With PBEsol, we obtain for the (110) surface of B2 RuAl (Pm-3m) (6.3 Å film) a density of states within about 0.2 eV of the Fermi level of 0.952 states/eV per atom.
Calculations on Ge2N4Si (P21/m) with PBE yield a mean distance from Ge to its 4 nearest neighbours of 1.851 Å and a mean distance from Si to its 4 nearest neighbours of 1.759 Å.
Calculations on Cl5Cu2Li3 (C2/m) with PBEsol yield a density of 2.826 g/cm³, a mean distance to the nearest neighbour of 2.306 Å, a lattice constant a of 12.86 Å, a lattice constant b of 3.954 Å, a lattice constant c of 8.999 Å and a β of the conventional cell of 123.4 °.
With MACE-MPA-0 (machine-learned potential), we obtain for a neutral I vacancy defect in ClCsITl (P4mm) (32-atom cell, from the pure elements) a formation energy of 2.16 eV.
Calculations on the (110) surface of FeCo2Si (Fm-3m) (3.9 Å film) with PBE yield a density of states within about 0.2 eV of the Fermi level of 0.800 states/eV per atom, a spin polarisation near the Fermi level of -31.29 % and a largest spin moment on one atom of 2.890 μB.
Calculations on a neutral Cd-on-Au antisite defect (13-fold site) in Au5Cd8 (I-43m) (26-atom cell, Au-rich) with PBE (remark: doubtful) yield a formation energy of 0.38 eV.
Calculations on a Ni atom occupying a Pd lattice site in Ga5Pd (I4/mcm) (1 in 4) with SevenNet-l3i5 (machine-learned potential) yield a substitution energy of 0.53 eV.
Calculations on SSeZr (P3m1) with MACE-MPA-0+D3(BJ) (machine-learned potential) yield a volume of 23.4 Å³ per atom.
With PBEsol, we obtain for the (0001) surface of trigonal Te (P3121) (14.0 Å film) a work function of 4.66 eV. In experiments on Te (P3121), the work function is 4.7 eV (contact potential).
With PBEsol, we obtain for the (11-20) surface of AgAl (P-6m2) (5.9 Å film) (remark: doubtful) a density of states within about 0.2 eV of the Fermi level of 0.316 states/eV per atom.
Calculations on a (001) slab of NiSi (about 11 Å thick, with Pd for the outermost Ni) with LDA yield a density of states within about 0.2 eV of the Fermi level of 0.322 states/eV per atom.
With PBE, we obtain for MgZnGeO4 (Imma) (remark: doubtful) a hole mass (harmonic mean over directions) of 1.411 m_e and a highest zone-centre vibration of the computed cell of 707.2 cm⁻¹.
Calculations on the (100) surface of AlGa4P5 (Imm2) (7.8 Å film) with PBEsol yield a theoretical band gap of 1.26 eV.
With LDA, we obtain for the (100) surface of MgPb (Pmma) (10.7 Å film) (remark: doubtful: it includes the strain energy of another functional's geometry) a surface energy of 0.54 J/m².
With LDA, we obtain for a sheet of SnO2 (P63mc) (5 layers) (remark: doubtful) an ionization energy of 8.78 eV. In the lab, SnO2 (P42/mnm) shows an ionisation energy of 7.9 eV (valence band maximum relative to vacuum).
Calculations on O4SiSn (Pnc2) with r2SCAN yield an electron effective mass of 0.29 electron masses.
Calculations on AlAs2Ga2P (P3m1) with HSE06@PBE yield a theoretical smallest direct gap of 1.543 eV.
With r2SCAN+D3(BJ), we obtain for In9AlGa2Se12 (P31m) a theoretical band gap of 0.89 eV.
With PBEsol, we obtain for the (11-20) surface of Zn3S2Se (P3m1) (3.9 Å film) a surface energy of 0.39 J/m².
With PBEsol+D3, we obtain for SiS2-type BeCl2 a formation energy of -1.51 eV per atom. As measured, it has a formation enthalpy of -117.1 kcal/mol (α', direct combustion of elements).
With LDA (VWN), we obtain for the (111) surface of La3Sn (Pm-3m) (8.7 Å film) a density of states within about 0.2 eV of the Fermi level of 1.425 states/eV per atom.
With EAM (force field), we obtain for L12 Au3Cu a volume of 15.3 Å³ per atom. As measured, it has a volume of 15.76 Å³/atom (diffraction).
Calculations on Ge5Sn (P3m1) with PBEsol yield a density of states within about 0.4 eV of the Fermi level of 0.092 states/eV per atom.
With PBE0+D3(BJ)-ATM, we obtain for the (11-20) surface of GaInO4Zn (R3m) (8.2 Å film) an ionization energy of 7.35 eV.
With PBE, we obtain for AlGa2P3 (Imm2) a volume of 20.9 Å³ per atom.
With PBE, we obtain for a neutral N vacancy defect (next to 4 Hf and 2 Ti) in Hf3N4Ti (Pm-3m) (32-atom cell) a density of states within about 0.4 eV of the Fermi level of 0.394 states/eV per atom.
With SevenNet-0 (machine-learned potential), we obtain for Al3InP4 (P-43m) a shear modulus (Hill average) of 33.09 GPa, a Young's modulus (Hill average) of 87.32 GPa, an energy of mixing from AlP and InP in the F-43m structure of 7.428 meV/atom, a Poisson's ratio (Hill average) of 0.319, a Vickers hardness (empirical estimate) of 4.997 GPa and a longitudinal speed of sound in a polycrystal of 6.447 km/s.
With PET-OMat-S (machine-learned potential), we obtain for the (110) surface of Al4CoRh2Ru (P4mm) (8.3 Å film) a surface energy of 1.97 J/m².
With SevenNet-0 (machine-learned potential), we obtain for a neutral N vacancy (next to 1 In and 5 Sc) in YSc3InN5 (Cm) (30-atom cell, from the pure elements) a formation energy of 3.51 eV.
With PBEsol, we obtain for a neutral Si-on-W antisite defect (next to 4 Ge and 6 Si) in Ge3Mo2Si5W2 (Pm) (24-atom cell) a mean outward shift of the defect site's first shell of neighbours of 0.030 Å and a largest shift of a host atom of 0.219 Å.
Calculations on the (110) surface of chalcopyrite CuGaSe2 (I-42d) (3.9 Å film) with HSE06 yield an ionization energy of 6.21 eV.
Calculations on a 2D form of BiSb5Se3Te6 (Cm) (2 layers) with LDA yield a hole mass (harmonic mean over directions) of 0.268 m_e.